compound; symmetry; case; functional; remark; result; experiment
PtPd2Zn; Pmmm; -; GGA-PBEsol; -; "DOS near EF (about ±0.4 eV) 0.826 states/eV per atom; GH 51.54 GPa; polycrystalline Young's modulus (Hill) 142.6 GPa; highest Γ-point phonon frequency of the simulation cell 251.4 1/cm; polycrystalline Poisson's ratio ν (Hill average) 0.383; vL (polycrystal) 4.457 km/s"; -
Ca2ZnNi2; C2/m; -; r2SCAN-L; -; volume 19.0 Å3/atom; -
HfTa2WO10; P4; on the lattice of HfV2WO10; HSE; -; frequency of the lowest Γ-point optical mode (negative values denote imaginary frequencies) 61.51 1/cm; -
MgLa2TiO6; R-3; -; r²SCAN; without LO-TO splitting; ω_max(Γ) 729 1/cm; MgLa2TiO6 (P21/c): highest zone-centre phonon 722.2 cm⁻¹ (powder, Raman)
Mg3Y2Sc; P4/mmm; -; WC; without LO-TO splitting; ω_max(Γ) 250 1/cm; -
Na3Ag3As2; R-3m; -; evGW0@PBEsol; -; calculated E_gap 0.55 eV; -
BaSr3Mg2Sb4; Cm; -; GGA-PBEsol; -; bulk elastic modulus 34 GPa; -
AgHg2ScSe3S; Cm; -; r²SCAN; -; CBM effective mass 0.23 mₑ; -
V2MoIr; Fm-3m; -; r²SCAN; -; volume 13.9 Å3/atom; -
MgCd5S2Te4; P3m1; at p = 1.5 GPa; r²SCAN; -; frequency of the lowest Γ-point optical mode (negative values denote imaginary frequencies) 18.23 1/cm; -
YSbO3; R3m; -; GGA-PBEsol; -; formation energy per atom -2.50 eV atom⁻¹; -
ZrTiS4Br4; C2; -; r2SCAN+D3(BJ); doubtful; CBM effective mass 2.99 mₑ; -